How well do first-principles methods describe Sr2P2S6·10H2O (P-1)?

Volume
- expt.: 11.92 Å³/atom (223 K, diffraction)
- calculated, r2SCAN+rVV10: 11.52 Å³/atom